HSE06 hybrid DFT gives Ni3C (R-3c) a volume of 10 Å³ per atom.
HSE06 hybrid DFT gives Cd6S2Te3Se (P1) a volume of 31 Å³ per atom.
PET-MAD-S 1.6 (machine-learned potential) gives NiBaPF (P4/nmm) (+1.6% biaxial strain in the (001) plane) a volume of 19 Å³ per atom.
MACE-MPA-0+D3(BJ) (machine-learned potential) gives BiYO₂I₂ (P4mm) (+2% biaxial strain in the (001) plane) a volume of 25 Å³ per atom.
HSE12 gives CuMoO4-III (P-1) (-1.5% biaxial strain in the (010) plane) (remark: not the ground state) a volume of 11 Å³ per atom. In experiments on unstrained CuMoO4 (P-1), the volume is 11.13 Å³/atom (diffraction).
PET-OMat-S (machine-learned potential) predicts that K2BeGeTe4 (I-4) (+3% biaxial strain in the (001) plane) has a volume of 36 Å³ per atom.
rMS-RPBEl gives TaZrBa₂O₆ (Fm3̄m) a volume of 15 Å³ per atom.
rVV10 predicts that TiYNO₂ (I2₁2₁2₁) has a volume of 12 Å³ per atom.
PBEsol+D4 gives Al₂In₂PAs₃ (P4̄m2) (-1% biaxial strain in the (110) plane) a volume of 24 Å³ per atom.
DFT-LDA gives Mg₃STe₂ (Imm2) a volume of 29 Å³ per atom.
DFT (PBEsol) gives BiGaK₂O₄ (P2/m) a volume of 15 Å³ per atom.
r²SCAN+D3(BJ)-ATM gives YAlO3 (Imma) a volume of 10 Å³ per atom. When YAlO3 (P63/mmc) is measured, the volume is 12.34 Å³/atom (diffraction).
r2SCAN meta-GGA predicts that AgBSe₂ (Cc) (at 2 GPa) has a volume of 21 Å³ per atom.
PET-OMat-S (machine-learned potential) gives GaPtTa (P6₃/mmc) a volume of 16 Å³ per atom.
mBEEF predicts that Cu₃PdNi₂P₆ (R3̄) has a volume of 14 Å³ per atom.
vdW-DF-C09 predicts that PtV2S4Se2 (C2/m) has a volume of 18 Å³ per atom.
MACE-MPA-0 (machine-learned potential) gives SnNi₂Zr₂ (Cmmm) a volume of 18 Å³ per atom. In experiments on SnNi2Zr2 (P4/mbm), the volume is 17.05 Å³/atom (diffraction).
SCAN+rVV10 predicts that AuK₄RbP₂ (R3̄m) has a volume of 30 Å³ per atom.
DFT-LDA predicts that Pb3CdSeTe3 (Amm2) has a volume of 30 Å³ per atom.
SevenNet-0 (machine-learned potential) predicts that AgAu₄Ti (C2/m) has a volume of 18 Å³ per atom.
HSE06 hybrid DFT predicts that TiSi5C6 (P3m1) has a volume of 11 Å³ per atom.
rVV10 gives Mo₂S₂SeTe (P3m1) a volume of 21 Å³ per atom.
DFT (PBEsol) gives NbTiGe (I4/mmm) a volume of 17 Å³ per atom.
r2SCAN meta-GGA predicts that Pt₃Ag (Pmmm) has a volume of 16 Å³ per atom. When Pt3Ag (Pm-3m) is measured, the volume is 14.83 Å³/atom (diffraction).